We ran PET-OMat-S (machine-learned potential) on rock salt scandium antimonide (space group No. 225) and found that its volume per atom is 25.6 Å^3/atom. Experimentally, it has a volume of 24.87 Å³/atom (diffraction).
We ran HSE06@PBE on CdZn2O3 (space group Cm) (+2% uniaxial strain along [010], other dimensions held) and found that its calculated energy band gap is 1.74 eV.
We ran PET-OMAD-S (machine-learned potential) on ordered Sc0.8Al0.2N (space group No. 12) and found that its volume per atom is 10.6 Å^3/atom.
When ZrSiC2 (space group No. 156) (+1.6% biaxial strain in the (0001) plane) is calculated with HSE06@PBE, the calculated energy band gap is 1.69 eV.
We ran PBE on LuNaO2 (space group No. 141) (remark: without LO-TO splitting) and found that its highest optical phonon frequency at Γ is 432 cm-1.
We ran PBEsol on ordered W0.5Mo0.5Si2 (space group No. 12) and found that its DOS within ~0.2 eV of E_F is 0.082 states/eV per atom.
When Cs2SnBr3I3 (space group Fmm2) (+2.4% biaxial strain in the (100) plane) is calculated with PBE, the length of lattice vector a is 11.30 angstrom, the b-axis length is 11.99 angstrom, the lattice parameter c is 12.05 angstrom, the crystallographic density D_x is 4.085 g/cc, the avg. NN distance r_NN is 3.066 angstrom and the minimum distance from Br to its nearest neighbors is 2.672 angstrom.
We ran SevenNet-0 (machine-learned potential) on ordered Ge1.5Si1.5N4 (space group No. 166) (+1.5% biaxial strain in the (0001) plane, other dimensions held) and found that its E_strained − E_unstrained is 9.024 meV per atom and its average of the two in-plane principal stresses (tension taken as positive) is 9.936 GPa.